Simulation summary

hybrid DFT (HSE06) gives CsRaBi (space group P4/nmm) a calculated band gap E_g of 0.75 eV. r2SCAN+rVV10 predicts that BiZnBa2N (space group P2_1/m, No. 11) has a rigidity modulus of 11.2 GPa and an elastic modulus (E) of 26.9 GPa. r2SCAN+U+rVV10 gives ReCoCl6 (space group P312, No. 149) a calculated minimum direct band gap of 1.81 eV. DFT (r2SCAN) predicts that GaMgAgF6 (space group Imma, No. 74) has a mean atomic volume of 14.6 A^3/atom. DFT (r2SCAN) predicts that Ga2InLa2 (space group Pbam, No. 55) has a mean atomic volume of 26.7 A^3/atom. Measurements on BeNaAs (P63/mmc) find a volume of 18.85 Å³/atom (diffraction). HSEsol gives BeNaAs (space group P4/nmm, No. 129) a mean atomic volume of 16.9 A^3/atom. DFT (r2SCAN) predicts that AuInCl4 (space group P21/c) has a density of 4.48 g/cc, a decomposition energy ΔE_d (compound minus competing phases) of 78 meV atom⁻¹ and a cohesive energy per atom of 2.80 eV/atom. r2SCANh predicts that Al2Bi2SrO7 (space group I4/mmm, No. 139) has a total magnetic moment per atom of 0.00 Bohr magnetons per atom.